compound; symmetry; functional; remark; result; expt.
NdScO3; Pnma; BLYP; 4f levels left out; calculated minimum direct band gap 4.29 eV; NdScO3 (Pnma): band gap 5.52 eV (film, ellipsometry)
thio-LISICON Li₄GeS₄; -; GGA-PBE; -; "cell length a 14.121 Å; b lattice parameter 7.789 Å; c 6.210 Å"; a = 14.034, b = 7.755, c = 6.15 Å (diffraction, on the paper's own axes)
Dy-211 (BaDy₂CuO₅); -; revPBE; -; ε∞ 6.26; -
rock-salt holmium nitride; -; r²SCAN; -; cell length a 4.850 Å; a = 4.865 Å (powder)